Calculations on TaN (tantalum mononitride) (P6<sub>3</sub>/mmc) (on the lattice of MoN) with PBEsol yield a mean distance to the nearest neighbour of 2.152 Å and a mean distance from the Ta site to its 6 nearest neighbours of 2.161 Å.
With PBE, we obtain for Li2BiSbS4 (Pmma) a formation energy of -0.65 eV/atom.
With r²SCAN+D3(BJ), we obtain for SnMoS4 (P-6m2) a volume of 20.1 Å³/atom.
With WC, we obtain for Y<sub>4</sub>Pd<sub>4</sub>InBi (P4/m) (on the lattice of Y4Pd4AlBi) a theoretical band gap of 0.00 eV.
With SevenNet-0 (machine-learned potential), we obtain for Ag2KVF6 (Fm-3m) a lowest optical phonon at the zone centre (negative if imaginary) of -127.6 cm⁻¹.
With PET-MAD-S 1.6 (machine-learned potential), we obtain for AuAg9In2 (Cmmm) (-0.8% uniaxial strain along [100]) a volume of 18.0 Å³/atom.
With PBEsol, we obtain for TaSiC2 (P3m1) a formation energy of 0.06 eV/atom.
Calculations on CoAl4 (R-3m) with SevenNet-0 (machine-learned potential) yield a bulk modulus of 100 GPa.
Calculations on NbGaC<sub>2</sub> (P-3m1) with PET-OMAD-S (machine-learned potential) yield a bulk modulus of 173 GPa.
With PBE, we obtain for Mg<sub>2</sub>GeSnN<sub>4</sub> (Pc) (+1% biaxial strain in the (001) plane) a hole mass (harmonic mean over directions) of 0.540 m_e, an energy relative to the unstrained cell of 1.889 meV/atom and a mean in-plane stress, positive in tension of 2.413 GPa.
With PBE, we obtain for L12 ScAl3 (Pm-3m) a density of states within about 0.2 eV of the Fermi level of 0.341 states/eV per atom and a mean Fermi velocity of 6.968 10⁵ m/s.
With r2SCAN, we obtain for InAgF<sub>2</sub>Cl<sub>2</sub> (P4mm) (at 2 GPa) a density of states within about 0.2 eV of the Fermi level of 0.187 states/eV per atom.
Calculations on zinc-blende InSb (F-43m) with PBEsol yield a formation energy of -0.07 eV/atom. As measured, it has a formation enthalpy of -7.44 kcal/mol, or -0.161 eV/atom (298 K).
Calculations on SrMg (Pm-3m) with PBEsol yield a density of states within about 0.2 eV of the Fermi level of 0.883 states/eV per atom and a mean Fermi velocity of 4.684 10⁵ m/s.
With LDA+U, we obtain for MgFe2O4 (I41/amd) a largest spin moment on one atom of 4.106 μB. In experiments on MgFe2O4 (spinel, Fd-3m), the ordered moment is 3.89 μB (for Fe, Fe3+ on tetrahedral A site, 14 mol% Mg on A sites, neutron diffraction).
Calculations on MnP-type nickel germanide with PBEsol yield a density of 8.312 g/cm³, a mean distance to the nearest neighbour of 2.324 Å, a lattice constant a of 5.321 Å, a lattice constant b of 3.439 Å, a lattice constant c of 5.735 Å and a mean distance from the Ge site to its 8 nearest neighbours of 2.513 Å. When it is measured, a = 5.381, b = 3.428, c = 5.811 Å (on the paper's own axes).